Calculated properties

α-SnSe, +1% uniaxial strain parallel to [100] by rev-vdW-DF2 -> cell length a 11.79 Å, lattice parameter b 4.210 Å, lattice constant c 4.417 Å, mass density 5.987 g/cc, mean distance to the closest neighbouring atom 2.782 Å, smallest first-neighbour distance of selenium 2.782 Å [experiment: SnSe (Pnma): a = 11.516, b = 4.151, c = 4.446 Å (295 K, powder XRD, on the paper's own axes); unstrained SnSe (orthorhombic, Pnma): density 6.18 g/cm³]
CuSiN₂ (I-42d), P = 2.5 GPa by GGA-PBE -> cell length a 4.460 Å, lattice constant c 8.166 Å, mass density 4.892 g/cc, mean distance to the closest neighbouring atom 1.818 Å, average nearest-neighbor distance at the 4-coordinate Cu site 2.030 Å
Li₈GeO₆ (P6₃cm) by GGA-PBEsol -> cell length a 5.481 Å, lattice constant c 10.71 Å, mass density 2.673 g/cc, mean distance to the closest neighbouring atom 1.882 Å, smallest first-neighbour distance of germanium 1.760 Å, maximum first-shell Ge–neighbour separation r_max 1.804 Å [experiment: a = 5.501, c = 10.722 Å (diffraction)]
Ca₂MnVO₅ (Ima2) by PBE+U -> cell length a 15.29 Å, lattice parameter b 5.654 Å, lattice constant c 5.462 Å
C15 TiCo2 (Fd-3m) by GGA-PBEsol -> cell length a 6.563 Å, mass density 7.787 g/cc, mean distance to the closest neighbouring atom 2.454 Å, smallest first-neighbour distance of cobalt 2.321 Å, maximum first-shell Co–neighbour separation r_max 2.321 Å [experiment: a = 6.692 Å (MgCu2 type (C15))]
4H-Ge (P63/mmc), -3% biaxial strain in the (0001) plane by GGA-PBE -> cell length a 3.951 Å, lattice constant c 13.49 Å, mass density 5.291 g/cc, mean distance to the closest neighbouring atom 2.445 Å, smallest first-neighbour distance of germanium 2.445 Å, maximum first-shell Ge–neighbour separation r_max 2.502 Å [experiment: unstrained Ge (4-layer polytype, P63/mmc): a = 3.99, c = 13.107 Å (powder X-ray diffraction refinement); unstrained Ge (Fd-3m): density 5.323 g/cm³ (at STP)]
ScZrGa₂ (Pmmm) by GGA-PBEsol -> cell length a 3.044 Å, lattice parameter b 3.925 Å, lattice constant c 6.055 Å, mass density 6.326 g/cc, mean distance to the closest neighbouring atom 2.904 Å, smallest first-neighbour distance of scandium 2.899 Å
Ti₂MnGaSi₃ (Cmcm) by GGA-PBE -> cell length a 3.626 Å, lattice parameter b 30.79 Å, lattice constant c 3.614 Å
Ge₂SiN₄ (Imma) by GGA-PBEsol -> cell length a 5.705 Å, lattice parameter b 5.731 Å, lattice constant c 8.092 Å, mass density 5.759 g/cc, mean distance to the closest neighbouring atom 1.902 Å, smallest first-neighbour distance of germanium 1.880 Å
wurtzite CdSe (P63mc) by GGA-PBEsol -> cell length a 4.308 Å, lattice constant c 7.031 Å, mass density 5.625 g/cc, mean distance to the closest neighbouring atom 2.636 Å, smallest first-neighbour distance of cadmium 2.636 Å, maximum first-shell Cd–neighbour separation r_max 2.642 Å [experiment: a = 6.05 Å, density 5.66 g/cm³ (cadmoselite, wurtzite type, X-ray density)]
Sm₄Cr₃P₆ (R-3m) by GGA-PBE -> cell length a 6.976 Å, lattice constant c 21.40 Å
CdSnO₂ (P4/nmm) by r²SCAN+D3(BJ) -> cell length a 4.011 Å, lattice constant c 7.908 Å, mass density 6.869 g/cc, mean distance to the closest neighbouring atom 2.223 Å, smallest first-neighbour distance of cadmium 2.207 Å, maximum first-shell Cd–neighbour separation r_max 2.207 Å
Li₄Ti₂SiGeO₁₀ (P-4m2), under biaxial strain of +3.6% in the (001) plane by GGA-PBEsol -> cell length a 6.752 Å, lattice constant c 4.151 Å, mass density 3.371 g/cc, mean distance to the closest neighbouring atom 1.784 Å, smallest first-neighbour distance of lithium 2.041 Å, maximum first-shell Li–neighbour separation r_max 2.063 Å
Y₂CdP₂Br₂ (R3m), under biaxial strain of -1.5% in the (0001) plane by r2SCAN meta-GGA -> cell length a 8.123 Å, lattice constant c 21.26 Å, mass density 4.200 g/cc, mean distance to the closest neighbouring atom 2.647 Å, smallest first-neighbour distance of phosphorus 2.399 Å, maximum first-shell P–neighbour separation r_max 2.678 Å
CrFe₄ (C2/m), +1.2% uniaxial strain parallel to [001] by GGA-PBEsol (remark: doubtful) -> cell length a 11.53 Å, lattice parameter b 3.946 Å, lattice constant c 2.448 Å, mass density 8.299 g/cc, mean distance to the closest neighbouring atom 2.418 Å, smallest first-neighbour distance of chromium 2.420 Å
LiFe₃O₂F₆ (P2₁/c) by PBE+U -> cell length a 5.558 Å, lattice parameter b 4.696 Å, lattice constant c 10.32 Å, interaxial angle β in the conventional cell 96.00 deg